Compound & Space group & Case & Method & Remark & Work function [eV] & measured \\
\hline
delta-WN & P-6m2 & (11-20) surface, 5.7 Å film & vdW-DF-C09 & - & 4.33 & WN (phase not stated): work function 5 eV \\
La2Sb & I4/mmm & (100) surface, 9.1 Å film & GGA-PBEsol & - & 2.87 & - \\
TiSSe & - & 2D sheet & revPBE & - & 5.35 & - \\
orthorhombic Pt$_2$GeSi & Pmma, #51 & (1 0 0) slab, film thickness 7.5 Å & DFT-LDA & - & 5.22 & - \\
Bi$_2$Sb$_2$SeTe$_5$ & - & neutral Te vacancy defect (VTe) (site 3 of 5) in a sheet, cell size N$_{atoms}$ = 20 & r2SCAN meta-GGA & doubtful & 4.67 & - \\
orthorhombic Mo$_2$HfSi$_6$ & C222, #21 & (0 0 1) slab, film thickness 6.5 Å & r2SCAN meta-GGA & - & 4.14 & - \\
Y2Al3As2 & C2/m & (001) surface, 21.0 Å film & GGA-PBEsol & - & 3.67 & - \\
phosphorus & - & substitutional O atom (OP) in a sheet, +0.8% in-plane biaxial strain, 1 in 32 substituted & vdW-DF-C09 & doubtful & 4.84 & - \\
monoclinic CoRuGeSi & P2$_1$, #4 & (1 0 0) slab, film thickness 13.9 Å & GGA-PBEsol & - & 4.54 & - \\
CoFe & Pm-3m & (110) surface, 7.8 Å film & revPBE & - & 3.98 & - \\
hexagonal AgCo & P$\bar{6}$m2, #187 & (11$\bar{2}$0) slab, film thickness 6.7 Å & GGA-PBEsol & - & 4.40 & - \\
bcc Fe & Im-3m & (111) surface, 7.2 Å film & DFT-LDA & - & 4.46 & work function 4.81 eV ((111) face) \\
rhombohedral Zr$_2$CN & R$\bar{3}$m, #166 & (10$\bar{1}$0) slab, film thickness 5.6 Å & DFT-LDA & - & 4.00 & - \\
2H-tantalum(IV) sulfide & P6$_3$/mmc, #194 & 2D sheet, 3 layers thick & DFT-LDA & - & 6.19 & TaS2 (P63/mmc): work function 5.6 eV \\
TiCo & Pm-3m & (110) surface, 10.4 Å film & GGA-PBEsol & - & 4.16 & - \\
BaSi2 & P6/mmm & (11-20) surface, 4.1 Å film & DFT-LDA & - & 3.53 & - \\
tetragonal Pt$_2$ThSi$_2$ & P4/nmm, #129 & (1 0 0) slab, film thickness 6.4 Å & GGA-PBEsol & - & 4.23 & - \\
Ta3PtS8 & - & sheet & WC & - & 5.16 & - \\
monoclinic Sn$_2$Pb$_2$Ga & P2/c, #13 & (1 0 0) slab, film thickness 12.2 Å & DFT-LDA & - & 3.86 & - \\
hexagonal lutetium & P6$_3$/mmc, #194 & (0001) slab, film thickness 13.4 Å & GGA-PBE & doubtful: the cell isn't fully relaxed & 3.21 & Lu (hcp, P63/mmc): work function 3.3 eV \\
molybdenum digermanide & - & (001)-cut slab, ≈12 Å thick, Ge → Si substitution at the outermost Ge sites & r2SCAN meta-GGA & - & 4.52 & - \\
hexagonal Pt$_2$Si$_3$ & P6$_3$/mmc, #194 & (0001) slab, film thickness 12.1 Å & r2SCAN meta-GGA & - & 4.33 & - \\
monoclinic TiGeSi & C2/c, #15 & (0 0 1) slab, film thickness 6.5 Å & PW91 & - & 3.78 & - \\
monoclinic PbAl & C2/m, #12 & (1 0 0) slab, film thickness 10.6 Å & GGA-PBEsol & - & 3.96 & - \\